DFT results

rhombohedral AuAg3 (R-3m, rhombohedral) was studied in SCAN, where its mean density of states in a window of roughly ±0.2 eV centred on EF equals 0.258 states/eV per atom and its average band velocity magnitude at EF equals 13.47 10⁵ m/s.
trigonal HgZnS2 (P3m1, trigonal) was studied in optB88-vdW, where its bulk elastic modulus equals 67 GPa.
Within DFT (PBE), orthorhombic PdPtSi2 (Pmc21, orthorhombic) (fixed PdNiSi2 cell) is found to have a mean density of states in a window of roughly ±0.2 eV centred on EF of 0.230 states/eV per atom.
Within DFT (PBE), monoclinic ZrVMo2 (P2/m, monoclinic) is found to have a mean density of states in a window of roughly ±0.2 eV centred on EF of 1.176 states/eV per atom and an average band velocity magnitude at EF of 3.806 10⁵ m/s.
Within PET-MAD-S 1.6+D3(BJ) (machine-learned potential), zincblende cadmium telluride (F-43m, cubic) (+3% isotropic strain within the (111) plane) (remark: without LO-TO splitting) is found to have a highest phonon wavenumber at q = 0 (without LO–TO splitting) of 135 cm⁻¹. When unstrained CdTe (F-43m) is measured, the highest zone-centre phonon is 141 cm⁻¹ (Raman scattering).
monoclinic zinc tetraphosphide (P21/c, monoclinic) was studied in r2SCAN meta-GGA, where its formation energy per atom equals -0.1 eV atom⁻¹.
Within PET-OMat-S (machine-learned potential), CrCo2 (I4/mmm) is found to have a G_Hill of 110.7 GPa, a polycrystalline Young's modulus (Hill) of 272.5 GPa, a Hill-averaged Poisson ratio of 0.231, an isotropic aggregate VP of 6.007 km/s, a polycrystalline shear wave velocity of 3.553 km/s and a ΘD (elastic) of 531.3 K.
tetragonal lutetium tetraboride (P4/mbm, tetragonal) was studied in DFT-LDA, where its formation energy per atom equals -0.6 eV atom⁻¹.
tetragonal HfTiNbN3 (I4mm, tetragonal) (+3% isotropic strain within the (110) plane) was studied in DFT (PBE), where its mean atomic volume equals 11 Å3/atom.
Within PBE+U, LiPd2CrO4 (Pmmn) is found to have a unit cell dimension a of 6.630 angstrom, a cell parameter along the b axis of 7.223 angstrom and a c-axis lattice parameter of 4.262 angstrom.
tetragonal KNaH2 (P4/mmm, tetragonal) (+3% shear deformation between [110] and [001]) was studied in BLYP+D3(BJ) (remark: without LO-TO splitting), where its highest phonon wavenumber at q = 0 (without LO–TO splitting) equals 914 cm⁻¹.
orthorhombic TlCrTaO6 (Ima2, orthorhombic) was studied in r2SCAN meta-GGA, where its max. atomic spin moment ms equals 0.000 μ_B.
cubic Cd4SnSiO8 (F-43m, cubic) was studied in MACE-MPA-0 (machine-learned potential), where its bulk elastic modulus equals 124 GPa.
Within DFT-LDA, rhombohedral Al4AsSb3 (R3m, rhombohedral) is found to have a calculated Eg (direct) of 0.522 eV.
Within optB88-vdW, tetragonal Sr3HfTiO7 (I4mm, tetragonal) (+2% isotropic strain within the (110) plane) is found to have a calculated bandgap of 1.8 eV.
Within optB86b-vdW, a sheet of Sn2WCrS8 (+1.5% biaxial strain in its plane) (remark: doubtful: the average over energy may be far from the value at the Fermi level itself, and can even change the other way) is found to have a mean density of states in a window of roughly ±0.2 eV centred on EF of 0.396 states/eV per atom.
Within DFT (PBEsol), monoclinic Sr6Ru2ZnO12 (C2/m, monoclinic) (+2.4% isotropic strain within the (001) plane) is found to have a mean atomic volume of 14 Å3/atom.
Within rSCAN, monoclinic TiTaGe2Si2 (C2, monoclinic) is found to have a mean density of states in a window of roughly ±0.2 eV centred on EF of 0.265 states/eV per atom.
Within Tersoff (force field), 3C-SiC (F-43m) (+1% biaxial strain in the (111) plane) is found to have a lowest q = 0 optical phonon frequency ν_opt (minus sign if imaginary) of 961.1 cm⁻¹.
PtTe2 (P-3m1) (+1% uniaxial strain along [0001]) was studied in rev-vdW-DF2, where its lowest q = 0 optical phonon frequency ν_opt (minus sign if imaginary) equals 101.7 cm⁻¹.
rhombohedral Pb5C4Ge (R3m, rhombohedral) (at a pressure of 0.5 GPa) was studied in DFT (PBEsol), where its unit cell dimension a equals 3.817 angstrom, its c-axis lattice parameter equals 48.97 angstrom, its density equals 9.326 g/cm3, its mean nearest-neighbor separation equals 2.327 angstrom, its min. Pb–1NN distance equals 2.255 angstrom and its first-shell Pb bond distance (max.) equals 2.330 angstrom.
Within PBE+D3(BJ), orthorhombic CdHgPCl (Pmm2, orthorhombic) (-2.4% isotropic strain within the (010) plane) is found to have a calculated bandgap of 0.9 eV.
litharge (lead(II) oxide) (+1.5% isotropic strain within the (001) plane) was studied in rev-vdW-DF2 (remark: without LO-TO splitting), where its highest phonon wavenumber at q = 0 (without LO–TO splitting) equals 374 cm⁻¹.
zincblende zinc telluride (+1.5% isotropic strain within the (110) plane) was studied in PET-OMat-S (machine-learned potential), where its mean atomic volume equals 30 Å3/atom. Measurements on unstrained ZnTe (F-43m) find a volume of 28.22 Å³/atom (diffraction).